Q: What does r2SCAN meta-GGA give for hexagonal LuNi5 [P6/mmm]?
A: The mean atomic volume is 12.9 Å³/atom.
Experiment gives LuNi5 (P6/mmm) a volume of 13.39 Å³/atom (diffraction).